MnAu2 (I4/mmm, No. 139) | DFT-PBEsol | magnetic moment 1.3 μB/atom [experiment: saturation moment per atom 1.16 μB (in a saturating field, field-induced ferromagnetic state, above 20 kOe)]
MnAlF5 (Immm, No. 71) | DFT-r2SCAN | magnetic moment 0.7 μB/atom
Fe4Co5 (I4/mmm, No. 139) | HISS (remark: doubtful: the cell isn't fully relaxed) | magnetic moment 2.5 μB/atom
Ni7Ge (Fm-3m, No. 225) | DFT-HSE06 | magnetic moment 0.6 μB/atom
CoTaO3 (R-3, No. 148), cell parameters taken from CoVO3 | DFT-r2SCAN | magnetic moment 0.4 μB/atom
DyYV2O8 (I-4m2, No. 119) | HISS | magnetic moment 0.4 μB/atom
CaCo3SnGe (P-6m2, No. 187), cell parameters taken from CaRh3SnGe | DFT-HSE06 (remark: doubtful) | magnetic moment 1.0 μB/atom
Mn2CoIn (F-43m, No. 216) | mBEEF (remark: not the ground state) | magnetic moment 2.1 μB/atom [experiment: saturation moment per atom 0.475 μB (polycrystal, 5 K, SQUID)]
CaCoPtO6 (P312, No. 149), cell parameters taken from CaIrPtO6 | r2SCAN+rVV10 | magnetic moment 0.3 μB/atom
NiSn (P63/mmc, No. 194), cell parameters taken from AuSn | DFT-r2SCAN | magnetic moment 0.0 μB/atom
CoC2N2S2 (C2/m), at 1.5 GPa | DFT (LDA) | magnetic moment 0.1 μB/atom
MnNiIrPt (Pmmm), on the lattice of VNiIrPt | PBEsol+SOC | magnetic moment 0.9 μB/atom
Fr2CsCuF6 (Fm-3m), on the lattice of Fr2CsAgF6 | DFT-r2SCAN | magnetic moment 0.2 μB/atom
InVO2 (R-3m, No. 166), +4.5% [0001]/[1-100] shear strain | HSE03 | magnetic moment 0.5 μB/atom
Zn5NiO6 (C2/m, No. 12), +1.5% [100]/[010] shear strain | M08-HX | magnetic moment 0.2 μB/atom
HfAgNiCu (Pmmm, No. 47), cell parameters taken from HfRhNiCu | MS-PBEl | magnetic moment 0.0 μB/atom